Computed values

Q: What does r2SCAN give for the (01-11) surface plane of NiPd<sub>2</sub> (space group P-3m1)?
A: The work function is 4.9 eV.

Task: estimate the r2SCAN+rVV10 result for Cs<sub>12</sub>CrAs<sub>14</sub>O<sub>4</sub>I<sub>4</sub> (space group P1) (no spin).
Answer: calculated band gap 0.3 eV

Task: estimate the r2SCAN+U+rVV10 result for Co<sub>11</sub>O<sub>9</sub>(TeO<sub>3</sub>)<sub>2</sub> (space group P-1).
Answer: calculated least direct gap 1.26 eV

Q: What does r2SCAN give for Sc<sub>2</sub>MoFe<sub>3</sub> (space group R-3m)?
A: The magnetic moment is 0.0 μB/atom.

Task: estimate the r2SCAN result for PdAgGa<sub>2</sub> (space group P2<sub>1</sub>).
Answer: calculated band gap 0.0 eV

Task: estimate the r2SCAN+rVV10 result for Co<sub>2</sub>Te<sub>3</sub> (space group P-31c).
Answer: density 8.02 g/cm³, energy above competing phases 28 meV/atom, cohesive energy 3.64 eV/atom and states at Fermi level 0.32 per eV per atom

Task: estimate the r2SCAN result for Co12Ni (space group R-3).
Answer: density 9.07 g/cm³, energy above competing phases 16 meV/atom, cohesive energy 4.71 eV/atom and states at Fermi level 0.87 per eV per atom

Q: What does r2SCAN give for Cs<sub>2</sub>NbVS<sub>5</sub> (space group Cm) (remark: the magnetic order is undecided)?
A: The largest atomic moment is 1.37 μB, the magnetisation is 0.08 T, the size of the spin polarisation at Fermi level is 100 % and the lead of parallel spins over the best other order is 1 meV per magnetic atom.

Task: estimate the PBEsol result for Cs<sub>5</sub>Rb<sub>19</sub>Te<sub>12</sub> (space group P-62m).
Answer: magnetic moment 0.0 μB/atom

Task: estimate the r2SCAN+rVV10 result for Pd<sub>3</sub>Hg<sub>5</sub>Te (space group P-4m2).
Answer: mean linear thermal expansion at 300 K in the full quasi-harmonic approximation by r2SCAN 16.5 10⁻⁶/K and share of the positive part of the expansion at 300 K that modes with a negative Grüneisen parameter cancel, by r2SCAN 4 %

Task: estimate the r2SCAN result for Fe<sub>2</sub>CoNi<sub>3</sub>B<sub>3</sub> (space group Fmmm) (remark: the magnetic order is undecided).
Answer: largest atomic moment 2.40 μB, magnetisation 0.95 T, size of the spin polarisation at Fermi level 39 % and lead of parallel spins over the best other order 3 meV per magnetic atom

Q: What does r2SCANh give for MoBe2C2 (space group P63/mmc)?
A: The formation energy is -0.2 eV/atom.

Task: estimate the r2SCAN+U result for Al2VO5 (space group Cmcm) (remark: the magnetic order is undecided).
Answer: magnetic moment 0.1 μB/atom

Task: estimate the HSE06 fit to orders result for Tm<sub>4</sub>FeSbO<sub>10</sub> (space group Pm) (transition: Curie).
Answer: Curie-Weiss temperature by the fit to orders in HSE06 -576 K

Q: What does r2SCAN+U give for BeMnO2 (space group Pca21)?
A: The magnetic moment is 0.0 μB/atom.

Task: estimate the r2SCAN+DMFT on the frontier bands at 600 K, paramagnetic result for Sr<sub>2</sub>MoO<sub>4</sub> (space group P2<sub>1</sub>/c).
Answer: gap of the paramagnet by DMFT on the frontier bands 2.5 eV and lasting local moment by DMFT on the frontier bands 2 μB
Experimentally, Sr2MoO4 (I4/mmm) has a band gap of 0 eV (a metal, no gap).

Task: estimate the r2SCAN+rVV10 result for Zn<sub>2</sub>S<sub>3</sub> (space group P-6m2).
Answer: volume 18 Å³/atom

Q: What does r2SCAN give for Zn<sub>2</sub>Ga<sub>2</sub>O<sub>5</sub> (space group P-1)?
A: The formation energy is -1.9 eV/atom.

Q: What does r2SCAN give for BaLaSbO<sub>5</sub> (space group Pna2<sub>1</sub>)?
A: The magnetic moment is 0.0 μB/atom.

Q: What does r2SCAN give for Ta<sub>4</sub>B<sub>3</sub> (space group Pmmn)?
A: The formation energy is -0.8 eV/atom.

Q: What does r2SCAN give for CoPN<sub>2</sub> (space group Fdd2)?
A: The bulk modulus is 223 GPa.

Task: estimate the r2SCANh result for GeWO<sub>4</sub> (space group Pnna).
Answer: calculated band gap 2.3 eV

Task: estimate the HSE06 result for Na<sub>2</sub>Se<sub>2</sub>O<sub>7</sub> (space group Fdd2).
Answer: magnetic moment 0.0 μB/atom

Task: estimate the r2SCAN result for Ni<sub>9</sub>Ge (space group P4/mmm).
Answer: formation energy -0.1 eV/atom

Q: What does PBEsol give for the (210) surface plane of HfTi (space group Pm-3m)?
A: The surface energy is 1.9 J/m2.

Q: What does r2SCAN+rVV10 give for magnesium tetraborate (MgB<sub>4</sub>O<sub>7</sub>) (space group Pmn2<sub>1</sub>)?
A: The magnetic moment is 0.0 μB/atom.

Task: estimate the r2SCAN+U result for distorted infinite-layer CaFeO<sub>2</sub>.
Answer: bulk modulus 113 GPa

Q: What does r2SCAN give for Rh<sub>2</sub>BeAl (space group P4/mmm)?
A: The magnetic moment is 0.0 μB/atom.

Q: What does r2SCAN give for Ti<sub>7</sub>V<sub>6</sub>N<sub>13</sub> (space group R-3)?
A: The magnetic moment is 0.0 μB/atom.

Task: estimate the r2SCAN result for TiAg (space group P-3m1).
Answer: density 7.44 g/cm³, cohesive energy 3.71 eV/atom and states at Fermi level 0.70 per eV per atom

Task: estimate the r2SCAN result for Ti<sub>2</sub>RuO<sub>6</sub> (space group P-42<sub>1</sub>m).
Answer: magnetic moment 0.0 μB/atom

Q: What does r2SCAN+rVV10 give for SnNb<sub>2</sub>O<sub>5</sub> (space group C2/m)?
A: The density is 5.18 g/cm³, the energy above competing phases is 81 meV/atom, the cohesive energy is 6.39 eV/atom and the states at Fermi level is 0.13 per eV per atom.